Calculated properties

Compound & Space group & System & observed & Method & Remark & Result \\
\hline
K2ScTlI6 (potassium scandium thallium iodide) & R3 & - & - & PET-OMAD-S (machine-learned potential) & - & K0 12 GPa \\
Ca3ZnO4 (calcium zinc oxide) & Pm & - & - & DFT (PBEsol) & - & conduction-band effective mass 0.37 m₀ \\
ZrAuIn intermetallic & F-43m & -2.25% isotropic strain within the (111) plane & - & vdW-DF3-opt2 & - & strain energy 15.79 meV atom⁻¹; half-trace of the in-plane stress tensor (compression negative) -5.075 GPa \\
In2Ga2AlSb5 (indium gallium aluminum antimonide) & Imm2 & - & - & r²SCANh & - & calculated bandgap 0.91 eV \\
TiWGeSi3 & C2 & - & - & r2SCAN meta-GGA & - & average distance from the W site to its 14 nearest neighbors 2.843 angstrom \\
AlB2-type ZrB2 & P6/mmm & - & volume 10.18 Å³/atom (diffraction) & SevenNet-l3i5 (machine-learned potential) & - & atomic volume 10.4 Å^3/atom \\
Sr2SnS3Se & Ama2 & - & - & DFT (PBEsol) & - & atomic volume 27.1 Å^3/atom \\
rhombohedral Bi & R-3m & +3% uniaxial strain along [1-100] & unstrained Bi (R-3m): volume 34.99 Å³/atom (4 K, diffraction) & HSE12s & - & atomic volume 36.2 Å^3/atom \\
SiGe & P-6m2 & - & Si0.5Ge0.5 (diamond-type random alloy, Fd-3m): highest zone-centre phonon 490 cm⁻¹ (film, 300 K, Raman scattering) & r2SCAN meta-GGA & without LO-TO splitting & top zone-centre optical mode 471 cm^-1 \\
BeCd2O3 (beryllium cadmium oxide) & Imm2 & using the BeZn2O3 cell parameters & - & PBE0 & - & calculated bandgap 2.99 eV \\
D023 Pd3In & - & +1% isotropic strain within the (100) plane & - & r2SCAN meta-GGA & doubtful: the average over energy may be far from the value at the Fermi level itself, and can even change the other way & density of states N(E) averaged over approximately EF ± 0.2 eV 0.320 states/eV per atom \\
ZnHg3S2Se2 & C2 & - & - & r²SCAN+D3(BJ) & - & ΔEf -0.41 eV/atom \\
YSc6AlN8 (yttrium scandium aluminum nitride) & Cmmm & - & - & r2SCAN meta-GGA & without LO-TO splitting & top zone-centre optical mode 656 cm^-1 \\
BaCuSn intermetallic & P4/nmm & using the CaCuSn cell parameters & - & DFT (PBEsol) & - & calculated bandgap 0.00 eV \\
ordered Cd0.25Hg0.75Te & I-42m & - & - & DFT-LDA & doubtful: it includes the strain energy of another functional's geometry & ΔEf -0.15 eV/atom \\
Sr4Te2Br3Cl & Cm & - & - & DFT-LDA & doubtful: it includes the strain energy of another functional's geometry & energy relative to the composition-weighted average of Sr2TeBr2 and Sr2TeCl2 in their P-3m1 forms 3.357 meV atom⁻¹ \\
BaRh3B2 (barium rhodium boride) & P6/mmm & - & - & r2SCAN meta-GGA & - & lattice parameter along the a axis 5.741 angstrom; cell length c 2.960 angstrom; crystallographic density Dx 9.192 g/cm3; mean nearest-neighbour distance 2.345 angstrom \\
GeC & R-3m & +1.5% isotropic strain within the (10-10) plane & - & WC & - & calculated bandgap 0.25 eV \\
O1-NiO2 & P-3m1 & -0.8% uniaxial strain along [1-100] & - & r²SCAN+D3(BJ) & - & calculated bandgap 1.31 eV \\
SrIr2O6 (strontium iridium oxide) & P-31m & - & - & MACE-MPA-0 (machine-learned potential) & - & Hill shear modulus 29.94 GPa; Hill-averaged Young's modulus 80.16 GPa; second-order elastic constant C11 168.7 GPa; second-order elastic constant C12 101.2 GPa; second-order elastic constant C13 51.45 GPa; second-order elastic constant C33 81.53 GPa \\
CrGe2 (chromium germanide) & P6222 & - & - & AM05 & doubtful: it includes the strain energy of another functional's geometry & ΔEf -0.03 eV/atom \\
Sr2Ir3Cu intermetallic & R-3m & - & - & DFT (PBEsol) & - & frequency of the lowest Γ-point optical mode (negative values denote imaginary frequencies) 67.31 cm^-1; ρph(300 K) in the ab plane 70.65 μΩ cm; phonon-limited resistivity along the c axis at room temperature 300.5 μΩ cm; EPC constant λ 0.914; electron mean free path at room temperature 1.788 nm \\
InGa3N3As & P3m1 & - & - & DFT (PBEsol) & - & second-order elastic constant C44 47.25 GPa; Poisson's ratio from the Hill-averaged bulk and shear moduli 0.309; HV (empirical estimate) 7.996 GPa; vL (polycrystal) 5.580 km/s; shear sound speed (polycrystalline) 2.931 km/s; elastic-constant Debye temperature TD 397.0 K \\
CaNiAg intermetallic & Imma & - & - & HSE06 hybrid DFT & - & calculated bandgap 0.00 eV \\
Sr3Sn2O7 & Cmmm & - & - & r2SCAN meta-GGA & - & frequency of the lowest Γ-point optical mode (negative values denote imaginary frequencies) -28.83 cm^-1; mean electronic dielectric constant ε∞ 3.769; long-wavelength index of refraction (isotropic average) 1.941 \\
In7P4Sb3 & R3m & - & - & DFT (PBEsol) & - & second-order elastic constant C44 21.77 GPa; Poisson's ratio from the Hill-averaged bulk and shear moduli 0.294; HV (empirical estimate) 3.828 GPa; vL (polycrystal) 4.067 km/s; shear sound speed (polycrystalline) 2.196 km/s; elastic-constant Debye temperature TD 237.1 K \\
Li4Sr3SnSiN6 & Cm & - & - & DD-r²SCANH & - & calculated bandgap 3.73 eV \\
HgYAuGa intermetallic & F-43m & - & - & HSE06 hybrid DFT & without LO-TO splitting & top zone-centre optical mode 162 cm^-1 \\
V & Im-3m & - & volume 13.72 Å³/atom (diffraction) & r²SCAN+rVV10 & - & atomic volume 13.2 Å^3/atom \\
ordered Ge0.375Si0.625 & R3m & under uniaxial strain of +1.6% in the [0001] direction, other dimensions fixed & - & DFT (PBEsol) & - & calculated bandgap 0.31 eV \\
Ta2CrMn2Fe intermetallic & C2/m & - & - & DFT (PBEsol) & - & vL (polycrystal) 5.475 km/s; shear sound speed (polycrystalline) 2.729 km/s; elastic-constant Debye temperature TD 389.4 K \\
LaMnFePb2 & I-4m2 & - & - & HSE03 & not the ground state & atomic volume 25.5 Å^3/atom \\